Calculated properties

Zn2Pb3S5 (Cm, No. 8), Sb_S (site 3 of 5), substituted fraction x = 1/15 by r2SCAN (remark: doubtful: the moment doesn't fit the electron count, so bands are partly filled on this k-mesh) => calculated largest eigenvalue gap in the neighborhood of the Fermi level 1.020 eV, calculated highest occupied to lowest unoccupied eigenvalue gap 0.000 eV
Be2La2O5 (C2/c), neutral H interstitial, 36-atom cell by HSE06 => calculated largest eigenvalue gap in the neighborhood of the Fermi level 4.744 eV, calculated highest occupied to lowest unoccupied eigenvalue gap 0.998 eV, cell spin magnetic moment 1 μB, maximum spin magnetic moment on a single atom 0.148 μB
HgCuSeBr (Pmma, No. 51) by DD-RSH-CAM => calculated largest eigenvalue gap in the neighborhood of the Fermi level 2.354 eV, calculated highest occupied to lowest unoccupied eigenvalue gap 2.354 eV
Li3ScB2O6 (P21/c), As substituting for O (site 3 of 3), 1 in 24 by LDA => calculated largest eigenvalue gap in the neighborhood of the Fermi level 2.318 eV, calculated highest occupied to lowest unoccupied eigenvalue gap 0.196 eV
Ga6P5Sb (Cm, No. 8), Pb_Ga (site 1 of 4), substituted fraction x = 1/18 by PBEsol+D3(BJ) => calculated largest eigenvalue gap in the neighborhood of the Fermi level 0.495 eV, calculated highest occupied to lowest unoccupied eigenvalue gap 0.000 eV
HgCd3Mg2Te6 (P-4m2, No. 115) by rev-vdW-DF2 => calculated largest eigenvalue gap in the neighborhood of the Fermi level 0.672 eV, calculated highest occupied to lowest unoccupied eigenvalue gap 0.672 eV
AlBNP (Pmc21, No. 26), C_N, substituted fraction x = 1/8 by HSE06 => calculated largest eigenvalue gap in the neighborhood of the Fermi level 0.820 eV, calculated highest occupied to lowest unoccupied eigenvalue gap 0.000 eV
Ta2Ca2O7 (Fd-3m, No. 227), Sr_Ca, substituted fraction x = 1/8 by DD-RSH-CAM => calculated largest eigenvalue gap in the neighborhood of the Fermi level 4.699 eV, calculated highest occupied to lowest unoccupied eigenvalue gap 4.699 eV
AlInCu2S3Se (P1, No. 1) by PBEsol => calculated largest eigenvalue gap in the neighborhood of the Fermi level 0.622 eV, calculated highest occupied to lowest unoccupied eigenvalue gap 0.622 eV
Al3In4P4As3 (P1, No. 1), neutral V_As (next to 3 Al and 1 In), 28-atom host supercell by vdW-DF2 (remark: doubtful: the moment doesn't fit the electron count, so bands are partly filled on this k-mesh) => calculated largest eigenvalue gap in the neighborhood of the Fermi level 0.596 eV, calculated highest occupied to lowest unoccupied eigenvalue gap 0.000 eV
Cs2MnBr6 (Fm-3m), Nb substituting for Mn, 1 in 4 by B1WC => calculated largest eigenvalue gap in the neighborhood of the Fermi level 0.582 eV, cell spin magnetic moment 10 μB, maximum spin magnetic moment on a single atom 3.651 μB
SiP (P-3m1, No. 164), neutral V_Si, 36-atom host supercell by r²SCAN-L => calculated largest eigenvalue gap in the neighborhood of the Fermi level 0.559 eV, calculated highest occupied to lowest unoccupied eigenvalue gap 0.000 eV; vs measured: undoped SiP (Cmc21): band gap = 1.71 eV
orthorhombic SiS2, Ge_Si, substituted fraction x = 1/16 by DSH => calculated largest eigenvalue gap in the neighborhood of the Fermi level 4.715 eV, calculated highest occupied to lowest unoccupied eigenvalue gap 4.715 eV
AlGaAg2Se4 (I-4, No. 82), Zn_Al, substituted fraction x = 1/4 by r2SCAN => calculated largest eigenvalue gap in the neighborhood of the Fermi level 1.218 eV, calculated highest occupied to lowest unoccupied eigenvalue gap 0.000 eV
Zn3Hg2CdTe6 (Cm, No. 8) by r²SCANh => calculated largest eigenvalue gap in the neighborhood of the Fermi level 1.233 eV, calculated highest occupied to lowest unoccupied eigenvalue gap 1.233 eV
SrTa4O11 (P6322), S substituting for O (site 2 of 3), 1 in 22 by HSE06 => calculated largest eigenvalue gap in the neighborhood of the Fermi level 3.918 eV, calculated highest occupied to lowest unoccupied eigenvalue gap 3.918 eV